Fe3Sn2 (R-3m): theory against experiment

Net moment
- lab: 1.18 μB/atom (roughly, at 5 K)
- lab: 1.26 μB/atom (roughly, at 5 K, by magnetometry, on a single crystal)
- calculated, SCAN: 1.369 μB/atom
- calculated, PBEsol: 1.194 μB/atom
- calculated, PBEsol+SOC: 1.192 μB/atom
- calculated, MS0: 1.322 μB/atom
- calculated, mBEEF: 1.356 μB/atom
- calculated, TASK: 1.493 μB/atom
- calculated, r²SCAN: 1.385 μB/atom

Lattice constant c
- lab: 19.845 Å (rhombohedral)
- lab: 19.8 Å
- calculated, PBEsol: 19.44 Å

Lattice constant a
- lab: 5.34 Å
- lab: 5.344 Å (rhombohedral)
- calculated, PBEsol: 5.248 Å